compound  space group  system  method  result  observed
GeP3  R-3m  -  WC  volume per atom 17 Å3/atom  volume 17.81 Å³/atom (diffraction)
OsSe2  Pnnm  -  DFT (PBEsol)  formation energy from the elements -0.2 eV atom⁻¹  OsSe2 (Pa-3): formation enthalpy -120.1 kJ/mol (298.15 K)
cubic BaF2  Fm-3m  -  DFT (PBEsol)  volume per atom 19 Å3/atom  volume 19.86 Å³/atom (diffraction)
rocksalt LiBr  -  under 15 GPa pressure  DFT (PBEsol)  volume per atom 15 Å3/atom  LiBr (Fm-3m) at ambient pressure: volume 20.81 Å³/atom (diffraction)
TiW2  P-3m1  -  EAM (force field)  bulk modulus B 197 GPa  -
Y2ScInN4  R-3m  -  HSE06 hybrid DFT  calculated band gap 1.8 eV  -
fcc La  -  -2% biaxial strain parallel to (001)  DFT (PBE)  density of electronic states g(E) within roughly 0.2 eV on either side of the Fermi level 1.905 states/eV per atom; average Fermi velocity 4.155 10⁵ m/s; orientationally averaged unscreened plasma frequency 5.467 eV; intraband plasma energy for polarisation parallel to the basal plane 5.456 eV; ħω_p,c 5.490 eV; product of resistivity and electron mean free path, averaged over directions 7.624 10⁻¹⁶ Ω m²  -
CaSiF6  Fm-3m  -  DFT (PBEsol)  formation energy from the elements -3.5 eV atom⁻¹  CaSiF6 (tetragonal): formation enthalpy -2824 kJ/mol, or -3.659 eV/atom (298.15 K)
Li  Im-3m  -1.5% biaxial strain in the (001) plane  PET-MAD-S 1.6 (machine-learned potential)  volume per atom 21 Å3/atom  unstrained Li (Im-3m): volume 21.63 Å³/atom (293 K, diffraction)
BeZnS2  P3m1  +1% uniaxial strain along [0001]  HSE06@PBE  calculated smallest valence-to-conduction band gap at the same k-point 4.376 eV  -
antifluorite Li2S  Fm-3m  -  DFT (PBEsol)  Hill-averaged shear modulus G_H 33.62 GPa; E_VRH 79.68 GPa; elastic stiffness coefficient c11 85.88 GPa; elastic stiffness coefficient c12 20.25 GPa; elastic stiffness coefficient c44 34.18 GPa  -
LiIrGa2  Fm-3m  -  r2SCAN meta-GGA  density of electronic states g(E) within roughly 0.2 eV on either side of the Fermi level 0.352 states/eV per atom; average Fermi velocity 8.758 10⁵ m/s  -
Ag  Fm-3m  +0.75% biaxial strain parallel to (001)  r2SCAN meta-GGA  bulk resistivity at room temperature 2 μΩ·cm  unstrained Ag (Fm-3m): resistivity 1.59 μΩ cm (bulk)
cristobalite-like BPO4  -  -  r2SCAN meta-GGA  calculated smallest valence-to-conduction band gap at the same k-point 8.467 eV  -
ScCuSn  F-43m  -  DFT (PBEsol)  formation energy from the elements -0.6 eV atom⁻¹  -
Heusler ScNi2In  -  -  DFT (PBEsol)  elastic stiffness coefficient c44 79.90 GPa; Poisson's ratio ν_H in the Hill approximation 0.311; polycrystalline P-wave velocity 5.235 km/s; S-wave velocity of the polycrystalline material 2.743 km/s; θ_D from elastic constants 372.1 K  -
IrO2  P42/mnm  +0.8% biaxial strain parallel to (001)  DFT (PBEsol)  volume per atom 11 Å3/atom  unstrained IrO2 (P42/mnm): volume 10.68 Å³/atom (diffraction)
HfTiCN  P3m1  on the lattice of HfMoCN  r2SCAN meta-GGA  density of electronic states g(E) within roughly 0.2 eV on either side of the Fermi level 0.563 states/eV per atom; average Fermi velocity 3.230 10⁵ m/s; orientationally averaged unscreened plasma frequency 4.108 eV; intraband plasma energy for polarisation parallel to the basal plane 3.790 eV; ħω_p,c 4.681 eV; product of resistivity and electron mean free path, averaged over directions 11.16 10⁻¹⁶ Ω m²  -
rhombohedral KNbO3  -  -  HSEsol  calculated band gap 3.4 eV  -
NbCu  P63/mmc  -  vdW-DF2  formation energy from the elements 0.6 eV atom⁻¹  -
Au  I4/mmm  -  DFT (PBEsol)  bulk resistivity at room temperature 2 μΩ·cm  Au (fcc, Fm-3m): resistivity 2.3 μΩ cm (293 K)
ScInN2  P4/mmm  -  MS2  formation energy from the elements -0.9 eV atom⁻¹  -
cubic ZnSe  -  +1% biaxial strain parallel to (111)  DFT (PBE)  volume per atom 24 Å3/atom  unstrained ZnSe (F-43m): volume 22.76 Å³/atom (diffraction)
sphalerite-type CdTe  -  -  DFT (PBEsol)  volume per atom 34 Å3/atom  volume 34.01 Å³/atom (diffraction)